Q: What does r2SCAN+rVV10 give for Pb₂K₂O₃ [I2₁3, no. 199]?
A: The magnetic moment is 0.00 μ_B/atom.

Task: estimate the r2SCAN+rVV10 result for CuSbSe(1 1 0) surface [Pmn2₁, no. 31].
Answer: work function φ 4.73 eV

Task: estimate the r2SCAN+rVV10 result for Zr3Te2S4 [P3m1].
Answer: ΔE_f -1.54 eV atom⁻¹

Q: What does r2SCAN+U give for Zr15VO32 [P1]?
A: The ΔE_f is -3.74 eV atom⁻¹.

Task: estimate the r²SCAN result for Ca₃Si₈P₁₄ [P2₁/c, no. 14].
Answer: density 2.51 g/cc, ΔE vs. competing phases -10 meV/atom and atomization energy per atom 4.13 eV atom⁻¹

Task: estimate the HSE result for beryllium tungstate [P2/c, no. 13].
Answer: calculated band gap E_g 4.77 eV

Task: estimate the r²SCAN result for AgAlGeSe4 [I-4].
Answer: modulus of rigidity 19 GPa and elastic modulus (E) 47 GPa

Q: What does PBEsol+DMFT at 600 K with a fixed double counting give for MnRuGa2 [P4/mmm]?
A: The smaller of the magnetic-ion shares of the valence and conduction band edge states in DMFT, taken as 0 when no gap exists or a wide band sets it is 0.00 % and the mean long-time local moment on manganese in dynamical mean-field theory is 2.77 μ_B.

Q: What does r2SCAN+U give for VNiF₆ [R-3, no. 148]?
A: The modulus of rigidity is 35 GPa and the elastic modulus (E) is 77 GPa.

Q: What does r²SCAN give for MgSc₂H₂ [I4/mmm, no. 139]?
A: The density is 2.64 g/cc, the ΔE vs. competing phases is -10 meV/atom, the atomization energy per atom is 3.36 eV atom⁻¹ and the electronic DOS g(E_F) is 0.33 per eV per atom.

Task: estimate the diffusion Monte Carlo on cohesion (with LDA's fixed nodes, against r2SCAN) result for Rb3(CO3)F [R-3c].
Answer: DMC correction to E_coh 0.02 eV atom⁻¹

Q: What does r²SCAN give for Sn₅S₆ [C2/m, no. 12]?
A: The average volume per atom is 26.8 A^3/atom.

Task: estimate the r²SCAN result for the (10-11) surface of Ag6CrF12 [R-3].
Answer: γ_surf 0.38 J/m²

Q: What does r2SCAN+U give for Ti₄FeMgO₁₀ [Amm2, no. 38]?
A: The calculated minimum direct band gap is 1.50 eV.

Task: estimate the a learned potential, at 300 K with vibrations, on a structure that the potential relaxed and DFT didn't result for α-B2O3 [P3121].
Answer: vibrationally corrected equilibrium volume at 300 K (machine learning interatomic potential) 9.07 A^3/atom
In experiments on B2O3 (P3121), the volume is 9.05 Å³/atom (diffraction).

Q: What does r²SCAN give for InPd₄Si [Pnma, no. 62]?
A: The ΔE_f is -0.62 eV atom⁻¹.

Task: estimate the r²SCAN result for Sc₃Ba₄O₁₀ [I4/mmm, no. 139].
Answer: calculated band gap E_g 0.00 eV

Q: What does r²SCAN give for Ga₁₂PtHo₄ [Im-3m, no. 229]?
A: The density is 9.07 g/cc, the ΔE vs. competing phases is -13 meV/atom and the electronic DOS g(E_F) is 0.18 per eV per atom.

Task: estimate the r²SCAN result for the (100) surface of Ca12Be17O29 [F-43m] (remark: may be polar).
Answer: γ_surf 1.90 J/m²

Task: estimate the derived from the RPA on the volume (on r2SCAN's orbitals) result for AlCuY [P-62m, no. 189].
Answer: ρ_RPA 5.27 g/cc

Q: What does derived from diffusion Monte Carlo on cohesion (with LDA's fixed nodes) and from the RPA on formation and cohesion (on r2SCAN's orbitals) give for Mg₂AsN₃ [Cmc2₁, no. 36]?
A: The cohesive-energy deficit in the random-phase approximation (RPA) is 0.16 eV atom⁻¹.

Q: What does r²SCAN give for Mg₃Li₂Cl₈ [R-3m, no. 166]?
A: The magnetic moment is 0.00 μ_B/atom.

Q: What does r2SCAN+rVV10 give for NaSbI4 [P2/c]?
A: The modulus of rigidity is 7 GPa and the elastic modulus (E) is 18 GPa.

Q: What does a learned potential, Reuss's bound at 300 K, on a structure that the potential relaxed and DFT didn't give for ZrHf₂Si₂ [Pmc2₁, no. 26]?
A: The bulk modulus in the Reuss approximation at 300 K computed with a machine-learned force field is 142.9 GPa.